Simulation summary

TiSnS2Se2, sheet, +1.5% biaxial strain in its plane by DFT (PBE) → mean distance to the closest neighbouring atom 2.559 Å, thickness between the outermost atoms 3.199 Å, min. Ti–1NN distance 2.468 Å, maximum first-shell Ti–neighbour separation r_max 2.643 Å
GaAlN2 (P3m1), -0.5% biaxial strain in the (0001) plane by DFT (PBE) → mean atomic volume 11.1 Å³/atom
CoSO4 (Cmcm), at 3 GPa by DFT (r2SCAN) → mean atomic volume 10.7 Å³/atom; vs experiment: CoSO4 (Pnma) at ambient pressure: volume = 11.45 Å³/atom (diffraction)
Co2Cu2Al (Imm2) by DFT (r2SCAN) → DOS near E_F (about ±0.2 eV) 0.555 states/eV per atom, spin polarization P close to the Fermi level -49.12 %, largest single-site spin moment (m_max) 1.810 Bohr magnetons
monoclinic SnGeSi2O8 (Pm, monoclinic) by SevenNet-0 (machine-learned potential) → bulk elastic modulus 245 GPa
orthorhombic Ag2AuRu (Pmm2, orthorhombic) by optB88-vdW → mean atomic volume 16.8 Å³/atom
tetragonal AlNbO4 (aluminum orthoniobate) (I-4m2, tetragonal) by DFT (r2SCAN) → E_form -3.07 eV/atom
orthorhombic AlB3Sb4 (Pmm2, orthorhombic), under 1 GPa pressure by PBE+D3(BJ) → mean atomic volume 21.1 Å³/atom
tetragonal MnHfP (P4/nmm, tetragonal) by PET-OMat-S (machine-learned potential) → lowest optical phonon frequency at Γ (imaginary shown as negative) 112.6 cm⁻¹
Ba2FeTaO6 (Fm-3m) by CHGNet 0.3.0 (machine-learned potential) → mean atomic volume 13.8 Å³/atom
orthorhombic Zr2SrBaO6 (Pmm2, orthorhombic), +2.4% uniaxial strain parallel to [001] by MACE-MPA-0 (machine-learned potential) → strain energy E_s 4.092 meV/atom, tension-positive uniaxial stress 3.155 GPa
orthorhombic Ge2ZrTiO6 (Pmm2, orthorhombic) by mBJ (remark: doubtful) → m_e* 2.45 m_0
CeRu2Si2 (I4/mmm), -3% biaxial strain in the (100) plane by DFT (PBEsol) → DOS near E_F (about ±0.2 eV) 1.029 states/eV per atom, largest single-site spin moment (m_max) 0.000 Bohr magnetons, strain energy E_s 22.39 meV/atom, mean in-plane stress σ_∥ (positive = tensile) -7.756 GPa
orthorhombic AlGa2NAs2 (Imm2, orthorhombic) by DFT (PBE) → E_form -0.28 eV/atom
Mg3ZnS4 (C2/m), +1.2% biaxial strain in the (010) plane by PET-OMat-S (machine-learned potential) → strain energy E_s 2.274 meV/atom, mean in-plane stress σ_∥ (positive = tensile) 1.730 GPa
MnPd2Sb (Pm-3m) by TPSS → total magnetic moment per atom 1.09 μB/atom; vs experiment: MnPd2Sb (Fm-3m): saturation moment per atom = 1.1 μB (powder)